Simulation summary

Calculations on LaZrN<sub>2</sub> in R-3m, No. 166 with r2SCAN+rVV10 yield a bulk modulus of 193 GPa. Calculations on NaCaNd3GeS4 in Cm with DFT (r2SCAN) yield a bulk modulus of 61 GPa. Calculations on Li<sub>4</sub>ScHf<sub>2</sub>N<sub>5</sub> in P2<sub>1</sub>/m, No. 11 with DFT (r2SCAN) yield a bulk modulus of 153 GPa. Calculations on Ti8IrTaO20 in I-4 with DFT (r2SCAN) yield a bulk modulus of 181 GPa. With DFT (r2SCAN), we obtain for RbNbO<sub>3</sub> (rubidium niobate) in P2/c, No. 13 a bulk modulus of 45 GPa. With r2SCAN+D4, we obtain for GeSe (germanium selenide) in Pnnm, No. 58 a bulk modulus of 24 GPa. In the lab, GeSe (Pnma) shows a bulk modulus of 37.9 GPa. With DFT (r2SCAN), we obtain for CaNiGe in Pnma, No. 62 a bulk modulus of 82 GPa. Calculations on YFe3Co2 in P6/mmm with DFT (r2SCAN) yield a bulk modulus of 137 GPa. With DFT (r2SCAN), we obtain for ThNi<sub>2</sub>Ir<sub>3</sub> in P6/mmm, No. 191 a bulk modulus of 240 GPa. With r2SCAN+rVV10, we obtain for PdS<sub>2</sub> (palladium disulfide) in Pbca, No. 61 a bulk modulus of 51 GPa. Calculations on LaYO<sub>3</sub> (lanthanum yttrium oxide) in R-3, No. 148 with DFT (r2SCAN) yield a bulk modulus of 125 GPa. Calculations on Ag3Ga4O8 in R-3m with DFT (r2SCAN) yield a bulk modulus of 135 GPa. Calculations on Co<sub>4</sub>(TeO<sub>6</sub>)(TeO<sub>3</sub>) in P-3, No. 147 with r2SCAN+U+rVV10 yield a bulk modulus of 75 GPa. With DFT (r2SCAN), we obtain for Pt<sub>3</sub>Au<sub>2</sub> in R-3m, No. 166 a bulk modulus of 221 GPa. With DFT (r2SCAN), we obtain for CsTb<sub>3</sub>Ni<sub>2</sub>Cu<sub>6</sub>Si<sub>6</sub>As<sub>2</sub> in P-4m2, No. 115 a bulk modulus of 78 GPa. With DFT (r2SCAN), we obtain for IrPd12Pt12Cu7 in Pm-3m a bulk modulus of 218 GPa. Calculations on pyrochlore neodymium zirconate with DFT (r2SCAN) yield a bulk modulus of 176 GPa. In experiments on it, the bulk modulus is 140 GPa (powder, high-pressure X-ray diffraction). With r2SCAN+U+rVV10, we obtain for CuMg(OH)<sub>4</sub> in C2/c, No. 15 a bulk modulus of 36 GPa. Calculations on Ba5Pt2Ga2O5 in P4/nmm with DFT (r2SCAN) yield a bulk modulus of 89 GPa. Calculations on rhombohedral Hf7N14NaSc6 in R-3 with DFT (r2SCAN) yield a bulk modulus of 230 GPa. With DFT (r2SCAN), we obtain for Ra<sub>7</sub>Ba<sub>25</sub>O<sub>32</sub> in Pm-3m, No. 221 a bulk modulus of 74 GPa. With DFT (r2SCAN), we obtain for CaHf<sub>2</sub>N<sub>3</sub> in C2/m, No. 12 a bulk modulus of 215 GPa. Calculations on BaBeSiO<sub>2</sub>F<sub>4</sub> in P2<sub>1</sub>, No. 4 with DFT (r2SCAN) yield a bulk modulus of 26 GPa. Calculations on HfPt<sub>5</sub>Zn<sub>2</sub> in I4/mmm, No. 139 with DFT (r2SCAN) yield a bulk modulus of 219 GPa.